Computed values

| Crystal | Symmetry | System | experiment | Theory | Remark | Result |
|---|---|---|---|---|---|---|
| rhombohedral RhCo | R-3m, No. 166 | - | - | GGA-PBE | - | magnetization M 1.16 Bohr magnetons per atom |
| Mg2Zn2SSe3 | P3m1 | -1% biaxial strain in the (0001) plane | - | GGA-PBEsol | - | mean atomic volume 23.1 Å³ per atom |
| hexagonal Co2Si | P63/mmc, No. 194 | - | Co2Si (Pnma): volume 10.89 Å³/atom (diffraction) | GGA-PBEsol | - | mean atomic volume 10.3 Å³ per atom |
| CsCl-type CsBr | Pm-3m, No. 221 | - | highest zone-centre phonon 76.39 cm⁻¹ (measured phonon dispersion) | AM05 | without LO-TO splitting | top zone-centre optical mode 56 cm⁻¹ |
| In4Al2N3As3 | Pmm2 | -3% biaxial strain in the (001) plane | - | GGA-PBEsol | - | a-axis length 3.517 angstrom; b 3.798 angstrom; c-axis length 16.86 angstrom; ρ_calc 5.752 g/cm3; average nearest-neighbor distance 2.213 angstrom; minimum first-shell coordination distance d_min of As 2.414 angstrom |
| rhombohedral LiNO3 | R-3c, No. 167 | -0.5% axial strain in the [11-20] direction | - | PBE0@PBE | - | calculated minimum direct band gap 6.394 eV |
| orthorhombic W2MoO9 | Cmmm, No. 65 | biaxially strained by +1.6% in the (100) plane | - | MACE-MPA-0 (machine-learned potential) | - | E(ε) − E(0) 10.10 meV per atom; average in-plane normal stress (+ tensile, − compressive) 6.284 GPa |
| tetragonal NaFe3F10 | I-42m, No. 121 | - | - | PBE+U | - | a-axis length 7.502 angstrom; c-axis length 10.62 angstrom |
| α-quartz-type BeF2 | - | biaxially strained by -0.75% in the (0001) plane | unstrained BeF2 (amorphous): density 1.986 g/cm³ (298 K); unstrained BeF2 (quartz type, P3121): a = 4.75, c = 5.188 Å | GGA-PBEsol | - | a-axis length 4.709 angstrom; c-axis length 5.202 angstrom; ρ_calc 2.345 g/cm3; average nearest-neighbor distance 1.551 angstrom; minimum first-shell coordination distance d_min of Be 1.551 angstrom; d_max from Be to its first coordination shell 1.556 angstrom |
| monoclinic Ga2Al5As7 | C2, No. 5 | C2 atomic arrangement with 43% mixed pairs | - | mBJ | - | calculated bandgap 2.18 eV |
| orthorhombic Ir5Ni3Ge4 | Pmm2, No. 25 | - | - | SevenNet-l3i5 (machine-learned potential) | doubtful: it relaxed to a cell whose proportions differ from the given one's by over 8% | formation energy -0.15 eV atom⁻¹ |
| cubic LiAlH4 | P-43m, No. 215 | biaxially strained by -0.75% in the (110) plane | - | rSCAN | - | calculated minimum direct band gap 5.820 eV |